Simulation summary

eitelite Na₂MgC₂O₆ by GGA-PBE -> E_f -1.91 eV/atom
CdMgZn₄O₆ in R3 by MACE-MPA-0 (machine-learned potential) -> E_f -1.69 eV/atom
La₂MgIn₉ in P-3m1 by GGA-PBE -> E_f -0.32 eV/atom
Y2ScIn3AlGaN8 in Cm by LDA -> E_f -0.96 eV/atom
NaAgSc₂Se₄ in P4/mmm by GGA-PBE -> E_f -1.16 eV/atom
As₂Se₃ in C2/m by PBE+rVV10L (remark: doubtful: it includes the strain energy of another functional's geometry) -> E_f -0.12 eV/atom [measured: As2Se3 (P21/c): formation enthalpy = -85.9 kJ/mol (at 298 K, by fluorine combustion calorimetry)]
PdNi3Si4 in P21/m by GGA-PBE -> E_f -0.49 eV/atom
CaSeO₄ in I4₁/a by GGA-PBE -> E_f -1.49 eV/atom [measured: CaSeO4 (phase not stated): formation enthalpy = -1120 kJ/mol]
PtGa in P2₁3 by PET-MAD-S 1.6 (machine-learned potential) -> E_f -0.67 eV/atom [measured: formation enthalpy = -114.6 kJ/mol (298 K, direct synthesis calorimetry)]
Ru₂GaP in P2₁ by GGA-PBE (remark: doubtful: it includes the strain energy of another functional's geometry) -> E_f -0.41 eV/atom
Pt4O4SeS3 in P3m1 by r²SCAN+rVV10 -> E_f -0.47 eV/atom
ordered Si₀.₅Sn₀.₅ in Pm by PET-OMAD-S (machine-learned potential) -> E_f 0.15 eV/atom